Calculated properties

Q: What does PBE+D3(BJ) give for a neutral Mo vacancy (site 1 of 2) in MoS3TeW (Imm2) (supercell size: 24 atoms) (remark: doubtful: the moment doesn't fit the electron count, so bands are partly filled on this k-mesh)?
A: The cell spin magnetic moment is 1.75 μB and the highest spin magnetic moment among all atomic sites is 0.253 μB.

Q: What does r2SCAN+rVV10 give for C incorporated on the N sublattice (site 6 of 6) in gallium aluminum nitride (GaAlN2) (P3m1) (1 of 24 replaced)?
A: The substitutional energy is 4.08 eV.

Q: What does PBEsol give for zinc-blende GaN (F-43m)?
A: The V/N is 11.4 A^3/atom.
Experiment gives GaN (P63mc) a volume of 11.52 Å³/atom (diffraction).

Q: What does LDA give for the (100) surface plane of tetragonal ClOY (film thickness 3.9 Å)?
A: The conduction band minimum below the vacuum level is 2.34 eV.

Q: What does r2SCAN give for the (0001) surface plane of intermetallic LiAg2 (P-3m1) (film thickness 13.7 Å)?
A: The electronic DOS in a window of about ±0.2 eV centered on the Fermi energy is 0.283 states/eV per atom.

Task: estimate the LDA result for the (001) surface of pyrite-type RuS2 (Pa-3) (11.2 Å film) (remark: doubtful: it includes the strain energy of another functional's geometry).
Answer: surface energy σ 1.54 J m⁻²

Task: estimate the PBEsol result for Ni incorporated on the Zn sublattice (site 1 of 2) in magnesium zinc oxide (MgZn3O4) (I-42m) (1 of 12 replaced).
Answer: substitutional energy 2.54 eV

Task: estimate the PBEsol result for Se incorporated on the S sublattice in CdHgSTe (R3m) (1 of 7 replaced).
Answer: unit-cell edge length a 4.386 Å, c-axis lattice parameter 21.56 Å, mean dopant-site bond length (CN = 4) 2.692 Å and relative change in volume per atom 0.866 %

Task: estimate the LDA result for the (001) surface plane of anhydrite (CaO4S) (film thickness 14.0 Å).
Answer: IP 7.40 eV

Task: estimate the MACE-MPA-0 (machine-learned potential) result for intermetallic IrCu (P-6m2).
Answer: V/N 13.4 A^3/atom

Task: estimate the PBEsol result for the (10-10) surface of HfFeGe (P-62m) (5.6 Å film) (remark: doubtful).
Answer: magnetization M 0.38 μB per atom

Q: What does LDA give for an atomically thin sheet of r-BN (R3m) (1L nanosheet)?
A: The calculated lowest direct bandgap is 4.604 eV.
In experiments on BN (hexagonal (h-BN), P63/mmc), the smallest direct gap is 6.45 eV (film, doped, 300 K, photocurrent excitation spectroscopy).

Task: estimate the PBEsol result for an atomically thin sheet of bismuth iridium niobium sulfide (BiIr2NbS8) (remark: doubtful).
Answer: IP 5.80 eV

Q: What does r2SCAN give for Zn incorporated on the Al sublattice (site 2 of 3) in intermetallic Ru8CuAl7 (I4/mmm) (1 of 14 replaced)?
A: The electronic DOS in a window of about ±0.4 eV centered on the Fermi energy is 0.819 states/eV per atom.

Task: estimate the PBE result for MnV3Fe4Co4Si4 (P-43m).
Answer: electronic DOS in a window of about ±0.4 eV centered on the Fermi energy 0.585 states/eV per atom, spin polarisation in the vicinity of the Fermi level 68.64 %, highest spin magnetic moment among all atomic sites 2.930 μB and ΔE_mix vs. F-43m VFeCoSi and F-43m MnFeCoSi -8.701 meV per atom

Q: What does PBEsol give for the (100) surface plane of indium aluminum oxide (InAlO3) (C2/m) (film thickness 6.3 Å)?
A: The calculated electronic band gap is 2.60 eV.

Q: What does PBEsol+D3 give for an atomically thin sheet of BiSbSeTe2 (R3m) (1L nanosheet) (remark: doubtful)?
A: The conduction band minimum below the vacuum level is 4.20 eV.

Q: What does rev-vdW-DF2 give for the (001) surface plane of osbornite (NTi) (film thickness 10.4 Å)?
A: The electronic DOS in a window of about ±0.2 eV centered on the Fermi energy is 0.417 states/eV per atom.

Q: What does PBEsol+D3(BJ) give for Si incorporated on the N sublattice (site 1 of 2) in AsIn2N (P3m1) (Si doping level: 25%)?
A: The electronic DOS in a window of about ±0.4 eV centered on the Fermi energy is 0.184 states/eV per atom.

Task: estimate the r2SCAN+D3(BJ) result for an atomically thin sheet of gallium sulfide (GaS) (R-3m) (3 layers thick).
Answer: IP 6.04 eV
In experiments on GaS (P63/mmc), the ionisation energy is 6.5 eV (ultraviolet photoemission in ultrahigh vacuum).

Task: estimate the rev-vdW-DF2 result for the (10-10) surface plane of 1T-PdTe2 (film thickness 7.1 Å).
Answer: electronic DOS in a window of about ±0.2 eV centered on the Fermi energy 0.264 states/eV per atom

Q: What does PBEsol give for strontium hafnium lead oxide (Sr2HfPbO6) (P4/mmm)?
A: The density ρ is 7.592 g/cc, the mean nearest-neighbor separation is 2.227 Å, the unit-cell edge length a is 5.872 Å, the c-axis lattice parameter is 4.167 Å and the mean bond length at the Sr site for 12-fold coordination is 2.940 Å.

Q: What does PBEsol give for the (10-10) surface plane of alpha-Ti (P63/mmc) (film thickness 20.1 Å)?
A: The surface energy σ is 2.22 J m⁻².
As measured, Ti (P63/mmc) has a mean surface energy of 1.7 J/m².

Q: What does PBEsol give for AlBiGaO6Sc (R3)?
A: The average electron effective mass is 0.74 m_e.

Task: estimate the PBEsol result for Zr incorporated on the Ta sublattice (3-fold site) in tantalum niobium nitride (Ta2NbN3) (P-6) (1 of 12 replaced).
Answer: unit-cell edge length a 5.195 Å, c-axis lattice parameter 2.901 Å, mean dopant-site bond length (CN = 3) 2.098 Å and relative change in volume per atom 0.471 %

Q: What does PBEsol give for the (001) surface of MnFeGaAs (P21) (14.0 Å film)?
A: The magnetization M is 0.94 μB per atom.

Q: What does WC give for intermetallic AgCu2Sn (Pmm2)?
A: The electronic DOS in a window of about ±0.4 eV centered on the Fermi energy is 0.263 states/eV per atom.

Task: estimate the PBEsol result for Sn incorporated on the Al sublattice in scandium aluminum nitride (Sc3Al2N5) (R-3m) (1 of 8 replaced).
Answer: unit-cell edge length a 3.075 Å, c-axis lattice parameter 37.46 Å, mean dopant-site bond length (CN = 6) 2.172 Å and relative change in volume per atom 1.795 %

Task: estimate the PBE+D3(BJ) result for the (11-20) surface plane of gallium aluminum oxide (GaAlO3) (R3c) (film thickness 7.3 Å).
Answer: conduction band minimum below the vacuum level 4.79 eV

Task: estimate the LAK result for S incorporated on the N sublattice in C2CrMo3N2 (P-3m1) (1 of 8 replaced) (remark: doubtful: it includes the strain energy of another functional's geometry).
Answer: substitutional energy 1.56 eV

Task: estimate the PBE result for the (110) surface of TaSi2 (I4/mmm) (9.3 Å film).
Answer: mean nearest-neighbor separation 2.663 Å, slab thickness d between the centres of the outermost atoms 6.930 Å and minimum nearest-neighbour distance 2.651 Å

Q: What does r2SCAN give for zinc-blende GeSi?
A: The bulk modulus K is 85 GPa.